First-principles data

[DFT-PBEsol] BaBi2HfO6 (space group R32): D_calc = 8.337 g cm⁻³, nearest-neighbor distance averaged over all atoms = 2.145 angstrom, lattice constant a = 6.166 angstrom, lattice parameter c = 15.06 angstrom, average Bi-site bond length (6 nearest neighbors) = 2.352 angstrom
[SevenNet-0 (machine-learned potential)] Hf3WC4 (space group R-3m), +1.2% biaxial strain in the (11-20) plane: cell volume per atom = 12.1 Å³/atom
[DFT-r2SCAN] Pb3HfTi2O9 (space group Cmmm), at 2 GPa: cell volume per atom = 12.7 Å³/atom
[DFT-PBE] YScAlN3 (space group I4mm, tetragonal): directionally averaged hole effective mass (harmonic mean) = 0.403 m₀
[SevenNet-0 (machine-learned potential)] yttrium tantalate (YTaO4) (space group Cmmm, orthorhombic): cell volume per atom = 13.7 Å³/atom; vs experimental value: YTaO4 (P2/c): volume = 12.22 Å³/atom (diffraction)
[revPBE] Ni3Co3Al2 (space group P-6m2, hexagonal): theoretical E_gap = 0.00 eV
[PBE+D3(BJ)] Hf2S3Se (space group P3m1, trigonal): E_form = -1.60 eV per atom
[DFT-r2SCAN] MgCd2Hg3S6 (space group P3m1, trigonal): theoretical direct gap Eg,dir = 0.586 eV
[DFT-PBE] Ge3Si (space group Cm, monoclinic), applied [001]–[010] shear of +2.25%: nearest-neighbor distance averaged over all atoms = 2.434 angstrom, shortest Si–neighbor distance in the first coordination shell = 2.383 angstrom, largest Si–ligand distance in the first coordination shell = 2.451 angstrom
[PET-OMat-S (machine-learned potential)] Ti3Mo3SiGe2 (space group P-62m): softest optical mode frequency at q = 0 (negative if unstable) = 115.0 cm^-1
[MACE-MPA-0 (machine-learned potential)] ZrNbO4 (space group R-3m): E_form = -2.93 eV per atom
[DFT-PBE] NaMgAs (space group P4/nmm, tetragonal), -1.5% uniaxial deformation along [001] (remark: doubtful): static dielectric constant ε0 = 18.8